Calculated properties

GaIn3Te4, nanosheet, in-plane εxx = εyy = +1.5% by BLYP → CBM effective mass 0.14 m0
rutile NiF2 [P42/mnm], +3% biaxial strain in the (001) plane, other dimensions held by PBEsol (remark: doubtful) → mean nearest-neighbour distance 2.006 Å, minimum first-shell coordination distance d_min of Ni 2.006 Å, longest Ni–X distance (X = first-shell neighbor) 2.031 Å
TiSi2O6 [C222, orthorhombic] by PBEsol → ΔEf -2.9 eV atom⁻¹
ZnSe by PBEsol → cell volume per atom 22 Å3/atom; vs experimental value: volume = 22.55 Å³/atom (diffraction)
SnPbCsBr5 [Fmmm, orthorhombic], at the lattice parameters of CsPbSnCl5 by PBE → mean nearest-neighbour distance 3.006 Å, mean distance between the Br site and its first-shell neighbors 2.980 Å
hexagonal La2O3 [P-3m1], -0.5% biaxial strain in the (0001) plane by PBE → calculated smallest direct gap 3.973 eV; vs experimental value: La2O3 (C-form, Ia-3): optical gap = 5.6 eV (film, onset of strong absorption, UV absorption edge)
WCoPtNi [Pmmm] by PBEsol → ΔEf -0.1 eV atom⁻¹
AlB2-type YB2 [P6/mmm], +2% biaxial strain in the (0001) plane by PET-MAD-S 1.6 (machine-learned potential) → cell volume per atom 13 Å3/atom; vs experimental value: unstrained YB2 (P6/mmm): volume = 12.12 Å³/atom (diffraction)
Pd3Pt3Fe2 [P-4m2, tetragonal] by PET-OMat-S (machine-learned potential) → GH 72.01 GPa, Young's modulus (Voigt–Reuss–Hill average) 189.6 GPa, C11 230.2 GPa, C12 142.2 GPa, C13 143.9 GPa, C33 230.7 GPa
In4Te2SeS [P3m1, trigonal] by SevenNet-l3i5+D3(BJ) (machine-learned potential) (remark: without LO-TO splitting) → highest optical phonon frequency at Γ 231 cm-1
GeY2S4 [I-4m2, tetragonal], [001] axis strained uniaxially by +2.25% by PBE → a-axis length 5.488 Å, c-axis lattice parameter 11.24 Å, mass per unit volume 3.713 g cm⁻³, mean nearest-neighbour distance 2.737 Å, minimum first-shell coordination distance d_min of S 2.729 Å, longest S–X distance (X = first-shell neighbor) 2.880 Å
Ge2SiN4 [I-42d, tetragonal] by PET-OMAD-S+D3(BJ) (machine-learned potential) → ΔEf -0.6 eV atom⁻¹
GaScYN3 [Imm2, orthorhombic], under 5 GPa pressure by SevenNet-l3i5 (machine-learned potential) → cell volume per atom 12 Å3/atom
As2Se3 [C2/m] by PBE+D3(BJ) → lowest zone-center optical phonon frequency (negative if imaginary) 53.97 cm-1
Nb2AlCN2 [I4mm] by r²SCAN → ΔEf -1.0 eV atom⁻¹
NaCl-type BaS by PBE → CBM effective mass 0.45 m0